## WPtCd (P4/nmm)
HISS results
theoretical band gap: 0.00 eV

## ScCuOSe (P4/nmm)
LDA results
theoretical Eg^dir: 1.207 eV

## K2CdO2 (I4/mmm)
MACE-MPA-0 (machine-learned potential) results
elastic constant C44: 8.20 GPa
Poisson's ratio νH in the Hill approximation: 0.295
isotropic aggregate VP: 3.774 km/s
polycrystalline transverse sound velocity: 2.037 km/s
θD from elastic constants: 238.4 K

## Zr3Ti3Ge2As (P-62m), biaxial ε∥ = -1%, (0001) plane
PET-MAD-S 1.6 (machine-learned potential) results
energy relative to the unstrained structure: 2.242 meV/atom
average of the two in-plane principal stresses (tension taken as positive): -2.021 GPa

## ZnIn2GeN4 (I-42m)
r²SCAN results
formation energy from the elements: -0.17 eV/atom

## CaAuAs (P-6m2), +4.5% uniaxial strain along [1-100]
GW (G₀W₀@PBE) results
theoretical band gap: 0.00 eV

## ZrPt2Se6 (P-3m1)
r2SCAN-L results
DOS within ~0.2 eV of EF: 0.102 states/eV per atom

## Y2Se3 (R-3c)
LDA (VWN) results
theoretical Eg^dir: 2.073 eV

## wurtzite InSb (P63mc)
WC results
volume: 34.3 A^3/atom
expt.: InSb (F-43m): volume = 34.12 Å³/atom (diffraction)

## MgCd3Zn2S6 (P3m1)
HSE06 results
remark: doubtful: it includes the strain energy of another functional's geometry
formation energy from the elements: -0.92 eV/atom

## Y2PdAg (P4/mmm), biaxially strained by +2% in the (110) plane, cell otherwise fixed
PBEsol results
minimum optical phonon frequency ω_min at the Γ point (imaginary modes negative): 72.22 1/cm

## NaZr2SbTe2 (R-3m)
PBEsol results
elastic constant C33: 69.32 GPa
elastic constant C44: 28.93 GPa
Poisson's ratio νH in the Hill approximation: 0.292
isotropic aggregate VP: 3.672 km/s
polycrystalline transverse sound velocity: 1.990 km/s
θD from elastic constants: 221.9 K